Simulation summary

## Zn3CdO2Se2 (C2, #5)
r2SCAN results
atomic volume: 17.5 Å3/atom

## LaTi2Si2N (I4/mmm, #139)
r2SCAN results
atomic volume: 17.6 Å3/atom

## La2Ag6AlGa3 (P-6m2)
PET-OMat-S (machine-learned potential) results
atomic volume: 20.8 Å3/atom

## Hf4Au4InGa3 (P-43m)
r2SCAN results
atomic volume: 20.6 Å3/atom

## Sb3AlP3As (Amm2)
PBEsol results
atomic volume: 20.8 Å3/atom

## Ni2RhAl (P4/mmm, #123)
HSE06 results
remark: doubtful: it relaxed to a cell whose proportions differ from the given one's by over 8%
atomic volume: 12.3 Å3/atom

## BaRa3Pd2O6 (C2, #5)
PBEsol results
atomic volume: 18.0 Å3/atom

## HfPt (P4/nmm)
r2SCAN results
atomic volume: 18.9 Å3/atom
lab value: HfPt (Pm-3m): volume = 16.85 Å³/atom (diffraction)

## Fe2CuPt (P4/mmm, #123)
MACE-MPA-0 (machine-learned potential) results
atomic volume: 13.1 Å3/atom

## SbNS2F6 (C2/m), at 2 GPa
HSE06+D3(BJ) results
atomic volume: 15.3 Å3/atom

## CoAl3 (P6_3/mmc, #194)
PET-OMat-S (machine-learned potential) results
atomic volume: 14.1 Å3/atom

## LuB2C2 (P4/mbm, #127)
MS-B86bl results
atomic volume: 9.8 Å3/atom
lab value: volume = 9.76 Å³/atom (diffraction)